Computed values

With DFT-PBE, we obtain for TaNbSe5 [Cmcm] a formation energy per atom of -0.30 eV per atom.
With DFT-PBE, we obtain for AgCd2FeTe4 [Cm] (biaxially strained by +2% in the (001) plane) a magnetic moment of 0.51 Bohr magnetons per atom.
With DFT-PBEsol, we obtain for Ta3TiSi8 [C222] a density of electronic states g(E) within roughly 0.4 eV on either side of the Fermi level of 0.314 states/eV per atom.
With DFT-PBEsol, we obtain for an atomically thin sheet of ScTeCl (+2% uniaxial strain along the shortest lattice vector) an E_vac − E_VBM of 6.94 eV.
Calculations on LiGdOS [P4/nmm] (+0.5% biaxial strain in the (001) plane) with DFT-PBE yield a length of lattice vector a of 3.899 angstrom, a length of lattice vector c of 8.591 angstrom, a ρ of 5.397 g/cm³, a mean nearest-neighbour distance of 2.352 angstrom, a min. S–1NN distance of 2.433 angstrom and a largest S–ligand distance in the first coordination shell of 2.433 angstrom.
Calculations on Mn2P (dimanganese phosphide) [P-62m] (ferromagnetic order) with DFT-PBE yield a magnetic moment of 1.17 Bohr magnetons per atom.
Calculations on TmSb (thulium antimonide) [F-43m] with MACE-MPA-0 (machine-learned potential) yield an energy relative to the rock-salt phase of 524.7 meV/atom.
Calculations on CaSnO2 [P4mm] with r²SCAN+rVV10 (remark: doubtful: the cell is unstable against strain in DFT) yield an elastic stiffness constant C44 of 7.36 GPa and a ν (Hill average) of 0.332.
Calculations on NaLaZr2O6 [Imm2] (+2% uniaxial strain along [010]) with HSE06@PBE yield a calculated E_gap of 5.73 eV.
Calculations on Sn2C3Si3 [Cm] (+2.25% uniaxial deformation along [001]) with DFT-PBEsol yield a volume of 15.2 Å³/atom.
With DFT-PBEsol, we obtain for Ga4Al3As7 [Cm] (Cm chemical order, 52% hetero-pairs) (remark: doubtful: it includes the strain energy of another functional's geometry) a formation energy per atom of -0.36 eV per atom.
With DFT (LDA), we obtain for tetragonal zirconium oxysulfide a lowest optical phonon frequency at Γ (imaginary shown as negative) of 175.5 cm^-1.
With PET-OMAD-S+D3(BJ) (machine-learned potential), we obtain for demicheleite-(Br) (bismuth sulfobromide) [Pnma] (+2.4% [001] uniaxial strain, lateral dimensions fixed) an elastic strain energy of 1.792 meV/atom and a uniaxial stress (+ tensile, − compressive) of 0.899 GPa.
Calculations on SnGe2O6 [C222] (at 5 GPa) with rigid-ion Morse (force field) (remark: doubtful: it relaxed to a cell whose proportions differ from the given one's by over 8%) yield a volume of 18.3 Å³/atom.
Calculations on C14 TaFe2 with PET-OMat-S (machine-learned potential) yield a formation energy per atom of -0.21 eV per atom. As measured, TaFe2 (P63/mmc) has a formation enthalpy of -13.8 kcal/mol (298 K).
With LAK, we obtain for MgNiFe4O8 [R3m] (biaxially strained by -2.4% in the (0001) plane) (remark: not the ground state) a calculated E_gap of 0.80 eV. Experiment gives MgNiFe4O8 (alloy, Fd-3m) a band gap of 1.92 eV (nanostructure, UV-visible spectroscopy).
Calculations on ordered Zr0.5Ti0.5O2 [I4_1/amd] (biaxially strained by +1% in the (100) plane) with rigid-ion Morse (force field) yield a volume of 12.5 Å³/atom.
Calculations on InS (indium monosulfide) [C2/m] with rev-vdW-DF2 yield a direction-averaged hole mass m_h (harmonic mean) of 0.312 m_e.
Calculations on GeTi2O6 [C222] with DFT-r2SCAN (remark: doubtful: it includes the strain energy of another functional's geometry) yield a formation energy per atom of -2.73 eV per atom.
Calculations on MoReSe4 [P-6m2] with rVV10 yield a length of lattice vector a of 3.379 angstrom, a length of lattice vector c of 12.91 angstrom, a ρ of 7.781 g/cm³ and a mean nearest-neighbour distance of 2.564 angstrom.
With PW91, we obtain for B2 CoFe a magnetic moment of 2.26 Bohr magnetons per atom. Experiment gives it a saturation moment per atom of 2.42 μB (ordered alloy).
Calculations on Mg4ZrSnO8 [F-43m] with DFT-PBEsol yield a volume of 11.4 Å³/atom.
Calculations on Ni4B3 [C2/c] (biaxially strained by -3% in the (100) plane) with PET-OMAD-S (machine-learned potential) yield an elastic strain energy of 18.69 meV/atom and an average in-plane stress (tensile positive) of -12.64 GPa.
With DFT-r2SCAN, we obtain for ordered Zr0.25Hf0.75Si [Pm] (biaxially strained by +2.4% in the (001) plane) a density of electronic states g(E) within roughly 0.2 eV on either side of the Fermi level of 0.225 states/eV per atom.